Simulation summary

Task: estimate the PBE+D3(BJ) result for Sn3S5Se (Cm).
Answer: a 13.34 Å, lattice constant b 3.698 Å, cell parameter along the c axis 8.670 Å and ∠(a, c) of the conventional cell 103.8 deg

Task: estimate the GGA-PBEsol result for the niobium boride NbB2 (Cmmm).
Answer: a 3.094 Å, lattice constant b 5.357 Å, cell parameter along the c axis 3.281 Å, mass density 6.994 g cm⁻³, average nearest-neighbor distance 1.998 Å and average distance between Nb and its 12 nearest neighbours 2.425 Å
Experiment gives NbB2 (hexagonal, P6/mmm) a density of 6.97 g/cm³.

Task: estimate the GGA-PBE result for an arsenic dopant on a germanium site (site 2 of 3) in Ge3Si7 (R3m) (substitution level 1/9).
Answer: a 3.931 Å, cell parameter along the c axis 48.03 Å, mean dopant–neighbour distance over the 4 closest atoms 2.452 Å and change in average atomic volume -0.097 %

Q: What does GGA-PBEsol give for a magnesium dopant on a sodium site in NaHF2 (I4/mcm) (substitution level 1/8)?
A: The a is 5.196 Å, the cell parameter along the c axis is 6.089 Å, the mean dopant–neighbour distance over the 8 closest atoms is 2.205 Å and the change in average atomic volume is 3.788 %.

Q: What does r²SCAN give for a lead dopant on a gallium site (site 2 of 2) in indium gallium aluminum phosphide In3Ga2AlP6 (Cm) (substitution level 1/6)?
A: The a is 13.41 Å, the lattice constant b is 4.059 Å, the cell parameter along the c axis is 11.46 Å, the mean dopant–neighbour distance over the 4 closest atoms is 2.707 Å and the change in average atomic volume is 2.606 %.

Task: estimate the GGA-PBEsol result for a gallium dopant on a silicon site in fluorite-type CoSi2 (substitution level 1/16).
Answer: a 5.347 Å, mean dopant–neighbour distance over the 4 closest atoms 2.369 Å and change in average atomic volume 1.141 %

Task: estimate the GGA-PBEsol result for TeSe (C2).
Answer: a 13.28 Å, lattice constant b 4.159 Å, cell parameter along the c axis 7.236 Å, mass density 6.139 g cm⁻³, average nearest-neighbor distance 2.669 Å and ∠(a, c) of the conventional cell 123.0 deg

Task: estimate the r²SCAN result for Sn substituting for Al in a sheet of AlS (1 in 18).
Answer: a 3.573 Å, out-of-plane distance between the outermost atoms 4.800 Å, mean dopant–neighbour distance over the 4 closest atoms 2.558 Å and per-atom area change ΔA/A0 -0.255 %

Q: What does DFT-LDA give for PbCdS2 (P4/mmm)?
A: The a is 3.969 Å, the cell parameter along the c axis is 5.592 Å, the mass density is 7.232 g cm⁻³, the average nearest-neighbor distance is 2.796 Å and the average distance between S and its 6 nearest neighbours is 2.803 Å.

Q: What does GGA-PBEsol give for Ge substituting for Al (site 5 of 6) in Ti2NbMoAl12 (Pmmm) (1 in 24)?
A: The a is 3.799 Å, the lattice constant b is 7.587 Å, the cell parameter along the c axis is 8.524 Å, the mean dopant–neighbour distance over the 12 closest atoms is 2.794 Å and the change in average atomic volume is -0.171 %.

Task: estimate the GGA-PBE result for Ag3CuI4 (P-43m).
Answer: a 6.488 Å

Q: What does GGA-PBE give for a nitrogen dopant on a carbon site (site 2 of 5) in 15R-SiC (substitution level 1/20)?
A: The a is 3.091 Å, the cell parameter along the c axis is 37.85 Å, the mean dopant–neighbour distance over the 4 closest atoms is 1.930 Å and the change in average atomic volume is -0.471 %.

Q: What does GGA-PBE give for ScTaInC (P-6m2)?
A: The a is 3.237 Å and the cell parameter along the c axis is 14.86 Å.

Q: What does r²SCAN give for SnSiO4 (P21212)?
A: The a is 4.364 Å, the lattice constant b is 4.913 Å, the cell parameter along the c axis is 5.424 Å, the mass density is 6.019 g cm⁻³, the average nearest-neighbor distance is 1.822 Å and the shortest interatomic distance is 1.771 Å.

Task: estimate the r²SCAN result for a bismuth dopant on a germanium site (site 2 of 2) in Ge3SiO8 (C2) (doped with 16.7% bismuth).
Answer: a 7.229 Å, lattice constant b 7.041 Å, cell parameter along the c axis 7.453 Å, mean dopant–neighbour distance over the 4 closest atoms 2.107 Å and change in average atomic volume 8.713 %

Q: What does GGA-PBE give for AgBiAsI (R3m)?
A: The a is 4.215 Å and the cell parameter along the c axis is 22.88 Å.

Q: What does DFT-LDA give for the rubidium gallium fluoride RbGaF4 (I-4m2)?
A: The a is 7.451 Å, the cell parameter along the c axis is 3.442 Å, the mass density is 4.018 g cm⁻³, the average nearest-neighbor distance is 1.967 Å and the shortest interatomic distance is 1.816 Å.

Task: estimate the GGA-PBEsol result for TiMnSi2 (Pmn21).
Answer: a 3.758 Å, lattice constant b 5.772 Å, cell parameter along the c axis 4.735 Å, mass density 5.141 g cm⁻³, average nearest-neighbor distance 2.398 Å and shortest interatomic distance 2.361 Å

Task: estimate the r²SCAN result for the yttrium scandium tantalum oxide YScTa2O8 (P2).
Answer: a 4.967 Å, lattice constant b 5.676 Å and cell parameter along the c axis 5.190 Å

Task: estimate the GGA-PBEsol result for an antimony dopant on a tin site in titanium tin sulfide TiSnS4 (Imma) (substitution level 1/6).
Answer: a 6.862 Å, lattice constant b 7.316 Å, cell parameter along the c axis 10.17 Å, mean dopant–neighbour distance over the 6 closest atoms 2.566 Å and change in average atomic volume 0.279 %

Q: What does rev-vdW-DF2 give for Mo2SeTe3 (P3m1) (-2.25% biaxial strain in the (0001) plane)?
A: The a is 3.362 Å and the cell parameter along the c axis is 14.04 Å.

Q: What does r²SCAN give for a germanium dopant on an aluminum site in cesium silver aluminum chloride Cs2AgAlCl6 (Fm-3m) (substitution level 1/4)?
A: The a is 10.27 Å, the mean dopant–neighbour distance over the 6 closest atoms is 2.509 Å and the change in average atomic volume is 1.112 %.

Q: What does r²SCAN give for KHg2 intermetallic (Imma)?
A: The a is 5.216 Å, the lattice constant b is 7.936 Å and the cell parameter along the c axis is 9.200 Å.
As measured, KHg2 (Imma) has a = 5.16, b = 8.1, c = 8.77 Å (diffraction, on the paper's own axes).

Task: estimate the GGA-PBEsol result for a silver dopant on a palladium site in Pd2Al3 intermetallic (C2/m) ((11-20)-oriented, in-plane biaxial strain of -1.5%, 1 of 12 sites doped).
Answer: a 7.166 Å, lattice constant b 4.264 Å, cell parameter along the c axis 5.086 Å, mean dopant–neighbour distance over the 11 closest atoms 2.706 Å and change in average atomic volume 0.447 %